Computed values

Q: What does DFT-HSE06 give for NaCaTiTaO₆ in Pc?
A: The theoretical minimum direct band gap is 4.12 eV and the theoretical SOC-corrected band gap is 4.04 eV.

In experiments on CuSiO3 (dehydrated dioptase, R-3), the band gap is 3.52 eV (powder, 300 K, UV-VIS reflectance).
Task: estimate the r2SCAN+U result for CuSiO₃ in Pnma.
Answer: theoretical minimum direct band gap 2.47 eV

Q: What does DFT-HSE06 give for sodium protactinium oxide (NaPaO₃) in R-3c?
A: The theoretical minimum direct band gap is 5.12 eV.

Task: estimate the DFT-HSE06 result for scandium niobium oxide (ScNb₃O₆) in P6₃22.
Answer: theoretical minimum direct band gap 1.91 eV